[HSE06 hybrid DFT] Ca2BN2Br in R-3m: mean atomic volume = 18.7 Å³/atom
[r2SCAN meta-GGA] Tc2NbHf in Fm-3m: mean atomic volume = 16.5 Å³/atom
[HSE06 hybrid DFT] AgBaTeF in P4/nmm: mean atomic volume = 25.2 Å³/atom
[r2SCAN meta-GGA] Na2Ba2B10O17(OH)2 in C2: mean atomic volume = 10.2 Å³/atom [observed: volume = 10.20 Å³/atom (diffraction)]